DFT results

Compound & Space group & System & Method & Result & experimental value \\
\hline
CrGa2S4 & P-3m1 & - & r2SCAN+rVV10 & a-axis lattice constant 3.667 Å; lattice parameter c 12.15 Å; ρ 3.753 g cm⁻³; mean nearest-neighbour (NN) spacing 2.296 Å; shortest Cr–neighbor distance in the first coordination shell 2.478 Å; distance from chromium to the furthest atom in its first coordination sphere 2.478 Å & CrGa2S4 (spinel, Fd-3m): density = 4.31 g/cm³ (X-ray density) \\
HgSbAs & R3m & - & GGA-PBEsol & a-axis lattice constant 3.896 Å; lattice parameter c 17.87 Å; ρ 8.427 g cm⁻³; mean nearest-neighbour (NN) spacing 2.834 Å & - \\
orthorhombic barium disilicide & - & -0.8% (010) biaxial strain & r²SCAN & a-axis lattice constant 8.976 Å; b-axis length 6.788 Å; lattice parameter c 11.51 Å; ρ 3.667 g cm⁻³; mean nearest-neighbour (NN) spacing 2.726 Å; shortest Si–neighbor distance in the first coordination shell 2.383 Å & BaSi2 (Pnma): a = 8.92, b = 6.75, c = 11.57 Å (diffraction, on the paper's own axes); unstrained BaSi2 (orthorhombic BaSi2 type, Pnma): density = 3.68 g/cm³ \\
SnSi5 & No. 44 & uniaxially strained by -4.5% along [001] & GGA-PBEsol & a-axis lattice constant 4.017 Å; b-axis length 12.05 Å; lattice parameter c 5.367 Å; ρ 3.313 g cm⁻³; mean nearest-neighbour (NN) spacing 2.369 Å; shortest Sn–neighbor distance in the first coordination shell 2.530 Å & - \\
w-BN & P63mc & - & r²SCAN & a-axis lattice constant 2.546 Å; lattice parameter c 4.212 Å; ρ 3.485 g cm⁻³; mean nearest-neighbour (NN) spacing 1.562 Å; mean B–neighbor distance (4 nearest neighbors) 1.566 Å & a = 2.55, c = 4.213 Å (w-BN, 298 K, X-ray structural analysis), density = 3.49 g/cm³ (wurtzite, calculated from X-ray data) \\
RuIrPbO6 & P312 & at 8 GPa & r²SCAN & a-axis lattice constant 5.244 Å; lattice parameter c 4.668 Å; ρ 8.910 g cm⁻³; mean nearest-neighbour (NN) spacing 1.984 Å; mean distance between the iridium site and the 6 closest atoms 1.947 Å & - \\
Ga2B4As3Sb3 & No. 156 & - & r²SCAN & a-axis lattice constant 3.754 Å; lattice parameter c 18.56 Å; ρ 5.667 g cm⁻³; mean nearest-neighbour (NN) spacing 2.231 Å & - \\
InAg5Ca & No. 119 & - & r²SCAN & a-axis lattice constant 7.172 Å; lattice parameter c 5.494 Å; ρ 8.159 g cm⁻³; mean nearest-neighbour (NN) spacing 2.818 Å & - \\